compound  symmetry  case  method  result  measured
Rb2MnF4  I4/mmm  -  GGA-PBEsol  lattice constant a 4.213 Å; c-axis length 13.73 Å; crystal density 4.115 g/cm^3; average distance from each atom to its closest neighbor 2.289 Å  a = 4.229 Å (K2NiF4 type, single crystal, 300 K, X-ray diffraction), density 3.987 g/cm³ (K2NiF4 type, X-ray density)
Y4SSeTe4  C2/m  at 4 GPa  PBE+D3(BJ)  lattice constant a 19.33 Å; unit-cell edge length b 4.025 Å; c-axis length 6.972 Å; crystal density 6.027 g/cm^3; average distance from each atom to its closest neighbor 2.877 Å; ⟨d⟩ from the Y site to its 6 NNs 2.892 Å  -
gallium aluminum nitride (GaAl2N3)  Pm  -  GGA-PBE  lattice constant a 5.446 Å; unit-cell edge length b 3.149 Å; c-axis length 7.708 Å; crystal density 4.164 g/cm^3; average distance from each atom to its closest neighbor 1.913 Å; lattice angle β of the conventional cell 90.11 °  -
Ti4FePb2 intermetallic  I4/mcm  -  GGA-PBE  lattice constant a 10.59 Å; c-axis length 4.946 Å  -
scandium indium oxide (ScInO3)  R32  under an applied pressure of 4 GPa  GGA-PBEsol  lattice constant a 5.367 Å; c-axis length 14.29 Å; crystal density 5.805 g/cm^3; average distance from each atom to its closest neighbor 2.078 Å; minimum distance from Sc to its nearest neighbors 2.052 Å; largest Sc–ligand distance in the first coordination shell 2.168 Å  -
NbMo2CN2  P-6m2  -  GGA-PBEsol  lattice constant a 2.895 Å; c-axis length 8.446 Å; crystal density 8.797 g/cm^3; average distance from each atom to its closest neighbor 2.179 Å; minimum distance from Mo to its nearest neighbors 2.173 Å; largest Mo–ligand distance in the first coordination shell 2.175 Å  -
delta3-MoN  -  -  GGA-PBE  lattice constant a 5.747 Å; c-axis length 5.654 Å; crystal density 9.033 g/cm^3; average distance from each atom to its closest neighbor 2.146 Å  a = 5.737, c = 5.619 Å (powder, neutron diffraction); MoN (hexagonal): density 9.2 g/cm³ (298 K)
lead titanium tin oxide (Pb3Ti2SnO9)  Pm  +2.25% equibiaxial strain in (001)  r²SCAN  lattice constant a 5.867 Å; unit-cell edge length b 4.063 Å; c-axis length 8.808 Å; crystal density 8.056 g/cm^3; average distance from each atom to its closest neighbor 2.032 Å; minimum distance from Ti to its nearest neighbors 1.778 Å  -
calcium cobalt vanadium oxide (Ca2CoV2O8)  Cmce  -  PBE+U  lattice constant a 6.599 Å; unit-cell edge length b 12.49 Å; c-axis length 8.533 Å  -
yttrium iron cobalt boride (Y2FeCo3B4)  C222  uniaxial strain ε = +1.2% along [001]  GGA-PBEsol  lattice constant a 5.009 Å; unit-cell edge length b 9.148 Å; c-axis length 5.077 Å; crystal density 6.477 g/cm^3; average distance from each atom to its closest neighbor 2.154 Å; minimum distance from B to its nearest neighbors 1.969 Å  -
Hf2ZrTiO8  P-42m  -  GGA-PBE  lattice constant a 5.079 Å; c-axis length 5.092 Å; crystal density 7.890 g/cm^3; average distance from each atom to its closest neighbor 2.005 Å; minimum distance from Zr to its nearest neighbors 2.119 Å; largest Zr–ligand distance in the first coordination shell 2.334 Å  -
praseodymium cobalt oxide (PrCo7O12)  Immm  -  PBE+U  lattice constant a 7.201 Å; unit-cell edge length b 7.202 Å; c-axis length 7.221 Å  -